Calculated properties

Compound, Symmetry, Case, Theory, Result, experimental value
6H-ZnS, P6_3mc, -, SCAN+rVV10, volume per atom 19.2 Å³ per atom, "ZnS (10-layer polytype, P63mc): volume 19.76 Å³/atom (diffraction)"
Rh2In2Sn, P-3m1, +3% biaxial strain parallel to (0001), r2SCAN, density of states N(E) averaged over approximately EF ± 0.2 eV 0.458 states/eV per atom; E_strain 25.09 meV atom⁻¹; mean biaxial stress (tension positive) 6.702 GPa, -
Mg6ZnSe3Te4, R3m, -, PBEsol, volume per atom 29.4 Å³ per atom, -
N, C2/c, -, PET-OMAD-S+D3(BJ) (machine-learned potential), volume per atom 23.1 Å³ per atom, -
BaCaSbF, P4/nmm, -, r2SCAN+SOC, computed Eg (direct) 1.499 eV, -
Nb2TiMo4, R3m, -, PBEsol, C33 308.0 GPa; C44 103.6 GPa; isotropic Poisson ratio (VRH) 0.345; aggregate compressional wave velocity VP 5.960 km s⁻¹; polycrystalline transverse sound velocity 2.901 km s⁻¹; Debye temperature from elastic wave velocities 386.2 K, -
CsRbCd2Sb2, P4mm, -, r2SCAN, volume per atom 36.1 Å³ per atom, -
CaCu4P2, R-3m, -, optB88-vdW, volume per atom 15.2 Å³ per atom, -
CaRu2Zn2B, P4/mmm, -, TPSS, density of states N(E) averaged over approximately EF ± 0.2 eV 0.665 states/eV per atom, -
CdInSbSe, R3m, -, r2SCAN, heat of formation -0.47 eV atom⁻¹, -
MgAgP, P4/nmm, -, PBEsol, K0 88 GPa, -
LaCoGa5, P4/mmm, -, r2SCAN, C33 166.5 GPa; C44 49.41 GPa; isotropic Poisson ratio (VRH) 0.234; aggregate compressional wave velocity VP 4.751 km s⁻¹; polycrystalline transverse sound velocity 2.801 km s⁻¹; Debye temperature from elastic wave velocities 349.6 K, -
ZrVAl2, P4/mmm, -, MACE-MPA-0 (machine-learned potential), C44 102.6 GPa; isotropic Poisson ratio (VRH) 0.299; aggregate compressional wave velocity VP 6.078 km s⁻¹; polycrystalline transverse sound velocity 3.252 km s⁻¹; Debye temperature from elastic wave velocities 423.1 K, -
YZr2Al6, P6/mmm, -, HISS, computed bandgap 0.00 eV, -
Mg4TaVAs6, Cm, -, PET-OMAD-S (machine-learned potential), K0 51 GPa, -
HfSSe, P3m1, +2% biaxial strain parallel to (0001), HSE06+D3(BJ), computed bandgap 1.23 eV, -
D019 WCo3, P6_3/mmc, -1% uniaxial deformation along [0001], EAM (force field), E_strain 1.141 meV atom⁻¹; axial stress under uniaxial loading (tensile positive) -3.038 GPa, -
NiCuSn4, P4/mmm, [110]–[001] shear strain: +3.6%, rSCAN, density of states N(E) averaged over approximately EF ± 0.2 eV 0.353 states/eV per atom, -
MgBiS2I, C2/m, -, PET-MAD-S 1.6 (machine-learned potential), volume per atom 26.1 Å³ per atom, -
ScInGaN3, P3m1, at 6 GPa, SCAN0, computed bandgap 3.91 eV, -
CaInO2Cl, C2/m, -, HSE06, computed bandgap 4.35 eV, -
ZnGeSb, P-3m1, -, r2SCAN, computed bandgap 0.00 eV, -
Ag2CdSiSSe3, Cm, +2% biaxial strain in the (001) plane, LDA, volume per atom 23.7 Å³ per atom, -
Sc6SbAs2Se3, C2/m, -, PBEsol, lowest ω_opt(Γ) (< 0 if imaginary) 71.88 cm-1, -